Computed values

cubic PbHfO$_{3}$ [Pm$\bar{3}$m, no. 221]; r²SCAN+rVV10; calculated band gap 2.87 eV [expt.: PbHfO3 (perovskite, Pbam): band gap = 3.4 eV (optical measurement)]
RbZnSb [P6$_{3}$/mmc, no. 194]; HSE06 hybrid DFT; calculated E$_{g}$ (direct) 1.27 eV
zavaritskite (BiOF) [P4/nmm, no. 129]; r2SCAN meta-GGA; clamped-ion dielectric permittivity ε(∞) 4.58
ZnSb$_{2}$ [P2$_{1}$2$_{1}$2$_{1}$, no. 19]; r²SCAN+rVV10; ρ 6.43 g/cm³; E$_{coh}$ 2.40 eV per atom